DFT results

tetragonal VN (No. 109), (110) facet, 6.6 Å slab by DFT (PBEsol) (remark: doubtful: the gap is so narrow that the bands may be crossed or inverted) → calculated band-gap energy 0.1 eV [measured: bulk VN (NaCl type, Fm-3m): band gap 0 eV (a metal, no gap)]
monoclinic HfTiS2Se2 (No. 12), 2D sheet, 2 monolayers by DFT-LDA → calculated band-gap energy 0.0 eV
monoclinic MnPtSe3S (No. 6) by HSE06 hybrid DFT → calculated band-gap energy 0.0 eV
tetragonal RhCu4Al5 (No. 83), (101) facet, 10.9 Å slab by HSE06 hybrid DFT → calculated band-gap energy 0.0 eV
hexagonal HfOsAs (No. 189), (10-10) facet, 11.3 Å slab by HSE06 hybrid DFT → calculated band-gap energy 0.0 eV [measured: bulk HfOsAs (C22 (Fe2P type), P-62m): band gap 0 eV (a metal, no gap)]
tetragonal MnCo2Ge (No. 139) by HSE12s → calculated band-gap energy 0.0 eV [measured: MnCo2Ge (L21 Heusler, Fm-3m): band gap 0 eV (metallic, no gap)]
hexagonal CsH (No. 194), (10-10) facet, 7.4 Å slab by DFT (PBEsol) → calculated band-gap energy 1.6 eV [measured: CsH (Fm-3m): band gap 4.4 eV (at zero pressure)]
Au6Cu5In, slab cut parallel to the (001) plane, ≈13-Å-thick layer, film plane {110} in the underlying cubic frame, outermost Au exchanged for Ag by HSE06 hybrid DFT → calculated band-gap energy 0.0 eV
RbMgAgTe2, slab cut parallel to the (100) plane, ≈9-Å-thick layer by N12-SX → calculated band-gap energy 2.2 eV
tetragonal CaCu9Cd2 (No. 127), (100) facet, 4.1 Å slab by HISS → calculated band-gap energy 0.0 eV
monoclinic BaSrBi2O6 (No. 8) by HSE06 hybrid DFT → calculated band-gap energy 1.1 eV
tetragonal FeNi5Ga2 (No. 139), (100) facet, 3.7 Å slab by PBEsol+DMFT → calculated band-gap energy 0.0 eV
tetragonal Sc5Pt4Ga (No. 123) by HSE06 hybrid DFT → calculated band-gap energy 0.0 eV
orthorhombic Sn2Cd2PbSeTe4 (No. 65) by HSE06 hybrid DFT → calculated band-gap energy 0.0 eV
CsKNa2Te2 (P-3m1), (10-10) surface, 13.9 Å film by WC → calculated band-gap energy 1.4 eV
orthorhombic CrIr3 (No. 59) by vdW-DF-C09 → calculated band-gap energy 0.0 eV
tetragonal YZnGa3 (No. 107), (100) facet, 10.4 Å slab by HSE06 hybrid DFT → calculated band-gap energy 0.0 eV
orthorhombic CaAgGe2 (No. 62) by DFT (PBEsol) → calculated band-gap energy 0.0 eV
tetragonal CaPd2GaGe (No. 129) by r2SCAN meta-GGA → calculated band-gap energy 0.0 eV
La2NiCuGe2 (P-6m2) by HISS+SOC → calculated band-gap energy 0.0 eV
cubic Fe3As (No. 221), (111) facet, 6.2 Å slab by HSE06 hybrid DFT → calculated band-gap energy 0.0 eV
Ta11NbCr4 (Pm-3m) by DFT (PBEsol) → calculated band-gap energy 0.0 eV
monoclinic IrCo5 (No. 8) by HSE06 hybrid DFT → calculated band-gap energy 0.0 eV
monoclinic La3Au2Si4 (No. 12) by HSE12 → calculated band-gap energy 0.0 eV
monoclinic MgHg2SeTe2 (No. 8), (010) facet, 6.8 Å slab by PBEsol+D3 → calculated band-gap energy 1.3 eV
trigonal In3AlAs4 (No. 156), (11-20) facet, 4.2 Å slab by HISS → calculated band-gap energy 2.7 eV
Fe2CuAl3, slab cut parallel to the (110) plane, thickness ≈ 8 Å, Mn substituted for the outermost Cu by HSE06 hybrid DFT → calculated band-gap energy 0.0 eV
cubic NiAlGe (No. 216) by DFT (PBEsol) → calculated band-gap energy 0.0 eV
Ga2PSb (P3m1), (11-20) surface, 8.1 Å film by DFT-LDA → calculated band-gap energy 1.1 eV
monoclinic Ni2Cu (No. 15), (001) facet, 6.1 Å slab by HSEsol → calculated band-gap energy 0.0 eV
Sc3CoIn2 (P4/mmm) by DFT (PBEsol) → calculated band-gap energy 0.0 eV
monoclinic In2ZrCl6 (No. 12), (001) facet, 5.7 Å slab by HSE06 hybrid DFT → calculated band-gap energy 3.4 eV